DFT results

Crystal  Space group  Functional  Remark  Result  expt.
Li2PbO2  C2/m  DFT (r2SCAN)  -  total magnetic moment per atom 0.00 μB/atom  -
NaTl2Fe3O6  P1  DFT (r2SCAN)  -  D_calc 5.60 g/cc; cohesive energy of the solid 4.45 eV atom⁻¹  -
thallium(I) oxide  R-3m  rev-vdW-DF2  -  total magnetic moment per atom 0.00 μB/atom  -
PtCOCl2  P42/m  r2SCAN+D4  -  volume per atom 21.6 Å^3/atom  volume 22.04 Å³/atom (diffraction)
RbInS2  I4/mcm  r2SCAN+rVV10  the crystal is unstable  energy release (−ΔE) on reactive uptake of O2 4.78 eV per molecule  -
HgCr2O4  Fd-3m  PBE0  -  max. atomic moment 2.50 μB; saturation magnetization 0.86 T; energy by which FM order is favored over the best competing order 0.0 meV per magnetic atom  ordered moment 1.74 μB (for Cr, assuming a single magnetic phase, at a low temperature, by neutron diffraction, on a polycrystal)
ScHfTc2  Fm-3m  DFT (r2SCAN)  -  total magnetic moment per atom 0.00 μB/atom  -
Lu2CoAl3  P63/mmc  DFT (r2SCAN)  -  E_form -0.51 eV atom⁻¹  -